Computed values

r2SCAN run on SrGaN (space group P21/m), no spin finished: volume = 19.1 Å³ per atom
r2SCAN run on DyPdTl (space group P-62m) finished: volume = 21.9 Å³ per atom [experiment: volume = 21.39 Å³/atom (diffraction)]
vdW-DF-cx run on AsSe2S (space group P1) finished: volume = 26.1 Å³ per atom
r2SCAN+rVV10 run on Mg2CdSe3 (space group Cc) finished: volume = 26.8 Å³ per atom
HSEsol run on chalcopyrite ZnGeP2 (space group I-42d) finished: volume = 19.6 Å³ per atom [experiment: volume = 20.05 Å³/atom (diffraction)]
r2SCAN run on Ca2PtIrO6 (space group C2/m) finished: volume = 11.4 Å³ per atom
r2SCAN+rVV10 run on SrCu2GeS4 (space group P3221) finished: volume = 20.4 Å³ per atom [experiment: SrCu2GeS4 (P32): volume = 20.81 Å³/atom (diffraction)]
HSE06 run on LiSiB (space group P63mc) finished: volume = 10.2 Å³ per atom
r2SCANh run on InGa2AlO6 (space group C2/c) finished: volume = 10.9 Å³ per atom
r2SCAN+rVV10 run on bcc Y (space group Im-3m) finished: volume = 33.3 Å³ per atom [experiment: Y (P63/mmc): volume = 33.18 Å³/atom (diffraction)]
r2SCAN+rVV10 run on Ce3Au6Sn5 (space group Pmmn) finished: volume = 22.9 Å³ per atom
r2SCAN run on CaScH5 (space group C2/c) finished: volume = 10.0 Å³ per atom
HSE06+D3 run on molybdenum diselenide (space group P63/mmc) finished: volume = 19.1 Å³ per atom
r2SCAN run on Bi3Nb12VO36 (space group P1) finished: volume = 12.9 Å³ per atom
r2SCAN run on chromia (space group R-3c) finished: volume = 9.6 Å³ per atom [experiment: volume = 9.64 Å³/atom (diffraction)]
r2SCAN run on orthorhombic LaYO3 (space group Pnma) finished: volume = 15.3 Å³ per atom